First-principles data

Within DFT-r2SCAN, YInSc<sub>2</sub>N<sub>4</sub> (P4mm) is found to have a volume of 12.7 Å³/atom. Within DFT-r2SCAN, PbMn<sub>3</sub> (Cmcm) (remark: doubtful) is found to have a volume of 18.0 Å³/atom. AlZnHgSc (F-43m) was studied in DFT (LDA), where its volume equals 17.2 Å³/atom. PtRhIrNb (Pmmm) was studied in DFT-r2SCAN, where its volume equals 14.9 Å³/atom. Within PET-OMat-S (machine-learned potential), ordered AlSb<sub>0.5</sub>As<sub>0.5</sub> (P-4m2) (4 + 4 superlattice) is found to have a volume of 26.7 Å³/atom. SiO2 (R32) (at 5 GPa) was studied in BKS (force field), where its volume equals 14.6 Å³/atom. As measured, SiO2 (P3221) at ambient pressure has a volume of 13.03 Å³/atom (diffraction). Within rVV10, perovskite FeSrO<sub>3</sub> is found to have a volume of 11.5 Å³/atom. La<sub>4</sub>AsPBr<sub>4</sub> (C2/m) was studied in BEEF-vdW, where its volume equals 33.9 Å³/atom. Within DFT-r2SCAN, Al<sub>4</sub>CdAs<sub>4</sub>S (R3m) (-0.5% biaxial strain in the (10-10) plane) is found to have a volume of 23.1 Å³/atom. Within TM, ordered Zn<sub>0.25</sub>Cd<sub>0.75</sub>S<sub>0.25</sub>Te<sub>0.75</sub> (R3m) is found to have a volume of 30.3 Å³/atom. Sn<sub>3</sub>Si<sub>6</sub>C (Imm2) (at 1 GPa) was studied in vdW-DF2, where its volume equals 23.9 Å³/atom. Gd2Si2O7 (C2/m) (at 5 GPa) was studied in rigid-ion Morse (force field), where its volume equals 13.1 Å³/atom. When Gd2Si2O7 (P-1) at ambient pressure is measured, the volume is 12.29 Å³/atom (diffraction). Within DFT-PBEsol, B19 NiTi is found to have a volume of 13.0 Å³/atom. Experiment gives NiTi (P21/m) a volume of 13.70 Å³/atom (diffraction). Within DFT-PBEsol, Y<sub>2</sub>MgF<sub>8</sub> (C2/m) (+1.5% uniaxial strain along [010]) is found to have a volume of 13.0 Å³/atom. Within DFT-PBEsol, HfCo<sub>2</sub>Si<sub>2</sub> (I4/mmm) (-3% biaxial strain in the (100) plane) is found to have a volume of 12.5 Å³/atom. Within r2SCAN+SOC, Al<sub>3</sub>CoPt<sub>2</sub> (P4/mmm) (-1.5% uniaxial strain along [110]) is found to have a volume of 13.3 Å³/atom.